* K3AuSe2 [No. 167]: PET-OMAD-S (machine-learned potential) mean atomic volume 34.0 Å^3/atom; vs expt.: volume = 34.49 Å³/atom (diffraction)
* Bi6WO12 [No. 148]: DFT (r2SCAN) mean atomic volume 15.5 Å^3/atom
* half-Heusler ZrCoBi, +1% strain applied along the [110] axis: PET-MAD-S 1.6 (machine-learned potential) mean atomic volume 19.7 Å^3/atom
* ScAgAl [No. 38]: DFT (r2SCAN) mean atomic volume 18.8 Å^3/atom
* In4PAs2Sb [No. 160]: HISS+SOC mean atomic volume 28.7 Å^3/atom
* MgHgO2 [No. 166], at 4 gigapascals: TM mean atomic volume 12.8 Å^3/atom
* SrPtZn2Ga [No. 44]: hybrid DFT (HSE06) mean atomic volume 20.7 Å^3/atom
* ZnAlGaO4 [No. 74]: DFT-PBEsol mean atomic volume 9.9 Å^3/atom
* SnSiP2 [I-42d]: PET-OMAD-S (machine-learned potential) mean atomic volume 21.1 Å^3/atom
* Ag2HgSnS2Se2 [No. 42], +1.2% (001) biaxial strain: DFT (LDA) mean atomic volume 25.0 Å^3/atom
* Au2HgSiTe4 [I-42m]: optB88-vdW mean atomic volume 31.9 Å^3/atom
* NiAs-type aluminum arsenide, +1% strain applied along the [0001] axis: PET-OMat-S (machine-learned potential) mean atomic volume 18.8 Å^3/atom; vs expt.: unstrained AlAs (F-43m): volume = 22.67 Å³/atom (diffraction)
* BaSr2CaO4 [No. 123]: DFT-PBEsol mean atomic volume 17.2 Å^3/atom
* RuCuBi2O6 [No. 146]: DFT-PBEsol (remark: not the ground state) mean atomic volume 13.1 Å^3/atom
* TlSbF6 (thallium hexafluoroantimonate) [No. 148]: hybrid DFT (HSE06) mean atomic volume 18.1 Å^3/atom
* Li2SrTe2 [No. 164]: DFT-PBEsol mean atomic volume 28.0 Å^3/atom